{"compound": "K3AuSn4", "space_group": "Pmmn", "method": "r²SCAN+rVV10", "ΔH_f [eV/atom]": -0.37}
{"compound": "NiCuAl₂", "space_group": "P4/mmm, tetragonal", "method": "DFT (r2SCAN)", "ΔH_f [eV/atom]": -0.46}
{"compound": "LiWO₃(OH)·H₂O", "space_group": "P2₁, monoclinic", "method": "r²SCAN+rVV10", "ΔH_f [eV/atom]": -1.78}
{"compound": "SnSiN₂", "space_group": "Cmce, orthorhombic", "method": "DFT (r2SCAN)", "remark": "or more", "highest hole effective mass in any crystal direction [m_0]": 50}
{"compound": "Zr4RuOs3", "space_group": "I4/mmm", "method": "DFT (r2SCAN)", "volume per atom [A^3/atom]": 17.5}
{"compound": "CaInF₃", "space_group": "R3m, rhombohedral", "method": "DFT (r2SCAN)", "maximum thickness-extensional electromechanical coupling k_t² [%]": 23.7, "d_33,max [pC/N]": 55.9, "maximum longitudinal piezoelectric stress coefficient [C/m²]": 0.96, "largest transverse piezoelectric stress coefficient e31,f of a film clamped in plane [C/m²]": 1.09, "maximum longitudinal piezoelectric voltage coefficient [mV m/N]": 365.5, "highest thin-film figure of merit for energy harvesting (e31,f²/ε) [GPa]": 9.7}
{"compound": "Ti2Nb7S", "space_group": "Amm2", "method": "DFT (r2SCAN)", "majority-minus-minority spin polarisation of the current [%]": 0.0, "minimum plasma energy ħω_p over all directions [eV]": 2.18, "free-carrier plasma frequency along the direction where it is highest [eV]": 5.75, "resistivity × mean free path (ρλ) [10⁻¹⁶ Ω m²]": 8.4, "lowest principal value of the ρλ tensor [10⁻¹⁶ Ω m²]": 6.0, "resistivity–mean free path product along the least favorable axis [10⁻¹⁶ Ω m²]": 39.9}
{"compound": "LuPdPb", "space_group": "P6̄2m, hexagonal", "method": "DFT (r2SCAN)", "calculated band gap E_g [eV]": 0.00}
{"compound": "BaBi₄Sb₃", "space_group": "Pm3̄m, cubic", "method": "r²SCAN, for the best-conducting or the mean polarisation", "remark": "above a zero of ε1 at 4.74 eV that is too damped to count", "lowest plasmon energy (best-conducting or mean polarization) [eV]": 13.69}
{"compound": "AuCrSe₂", "space_group": "R3̄m, rhombohedral", "method": "r²SCAN+rVV10", "calculated direct gap E_g^dir [eV]": 1.30}
{"compound": "BaRu₂Sb₂", "space_group": "I4/mmm, tetragonal", "method": "PBEsol with the coupling to phonons", "electronic specific heat coefficient γ [mJ/(mol K²)]": 4.31}
{"compound": "Zn₂CoMoO₆", "space_group": "R3, rhombohedral", "method": "r²SCAN+U", "volume per atom [A^3/atom]": 10.7}
{"compound": "In2GaPS2", "space_group": "P3m1", "method": "r²SCAN+rVV10", "ΔH_f [eV/atom]": -0.60}
{"compound": "LuAlB4", "space_group": "Cmmm", "system": "wavelength: 633, thickness: 10", "method": "r²SCAN+rVV10", "C*_ab": 4, "solar absorption efficiency of a flat surface [%]": 46, "visible light transmission (VLT) at 10 nm film thickness [%]": 40, "hyperbolic window width ΔE [eV]": 0.00, "reflectance contrast between polarisations at 633 nm [points]": 35}
{"compound": "AuSb₄", "space_group": "R3̄m, rhombohedral", "method": "DFT (r2SCAN)", "net spin moment [μ_B/atom]": 0.00}
{"compound": "Li₄FeO₅", "space_group": "I4/m, tetragonal", "method": "DFT (r2SCAN)", "volumetric mass density [g/cm^3]": 3.32, "ΔE vs. competing phases [meV per atom]": 122, "cohesive energy (E_coh) [eV/atom]": 4.21, "N(E_F) [per eV per atom]": 0.23}
{"compound": "NaAlSiS4", "space_group": "I-4", "method": "DFT (r2SCAN)", "calculated direct gap E_g^dir [eV]": 2.95}
{"compound": "Li₃Ga₄", "space_group": "P4̄m2, tetragonal", "method": "DFT (PBEsol)", "logarithmic average phonon frequency ω_log [meV]": 17.8, "λ⟨ω²⟩ [meV²]": 166}
{"compound": "Ge₇Se₆Br₂", "space_group": "R3m, rhombohedral", "method": "r²SCAN+rVV10", "net spin moment [μ_B/atom]": 0.00}
{"compound": "PdAl₂", "space_group": "Fm3̄m, cubic", "method": "DFT (PBE)", "net spin moment [μ_B/atom]": 0.00}
{"compound": "CuBe4As3", "space_group": "Ibca", "method": "r²SCAN, of the electrons alone, at long wavelengths", "optical index n": 3.345, "birefringence Δn": 0.017}
{"compound": "thallium(I) hydroxide (TlOH)", "space_group": "Cmc2₁, orthorhombic", "method": "HSE06+D3", "volume per atom [A^3/atom]": 16.9}
{"compound": "Mg2Zn3SeS4", "space_group": "I-4m2", "method": "hybrid DFT (HSE06)", "calculated direct gap E_g^dir [eV]": 3.47, "volumetric mass density [g/cm^3]": 3.46, "ΔE vs. competing phases [meV per atom]": 37}
{"compound": "PdIBr", "space_group": "P2₁/c, monoclinic", "method": "r²SCAN+rVV10", "calculated Kane parameter E_p for the transition across the lowest direct bandgap [eV]": 0.13}
{"compound": "Zn₂Si₂O₃(BO₃)₂", "space_group": "P4̄, tetragonal", "method": "r²SCAN+rVV10", "net spin moment [μ_B/atom]": 0.00}
{"compound": "α-BaZr(PO4)2", "space_group": "C2/m", "method": "DFT (r2SCAN)", "ΔH_f [eV/atom]": -3.08}
{"compound": "Rb₂O₂·2H₂O", "space_group": "Immm, orthorhombic", "method": "r²SCAN+rVV10", "volume per atom [A^3/atom]": 12.0}
{"compound": "Hf₃TaN₅", "space_group": "Cm, monoclinic", "system": "wavelength: 633, thickness: 10", "method": "r²SCAN, for the best-conducting or the mean polarisation", "lowest plasmon energy (best-conducting or mean polarization) [eV]": 2.19}
{"compound": "Li3Ge2Cl7", "space_group": "P1", "method": "DFT (PBEsol)", "ε_inf": 4.07, "lowest optical phonon frequency ω_opt(Γ) [cm^-1]": 32, "highest Γ-point phonon frequency including LO–TO splitting [cm^-1]": 404, "mean polar phonon frequency [cm^-1]": 73}
{"compound": "BaAg₂Cu₂S₃", "space_group": "Cmcm, orthorhombic", "method": "DFT (r2SCAN)", "volume per atom [A^3/atom]": 20.0}
{"compound": "Li3AuS2", "space_group": "P42/mcm", "method": "r²SCAN+rVV10, averaged at 300 K", "average effective mass of holes [m_0]": 0.51}
{"compound": "platinum diselenide (PtSe₂)", "space_group": "R3̄m, rhombohedral", "method": "r²SCAN+D4", "volume per atom [A^3/atom]": 25.3, "measured": "PtSe2 (P-3m1): volume = 20.18 Å³/atom (diffraction)"}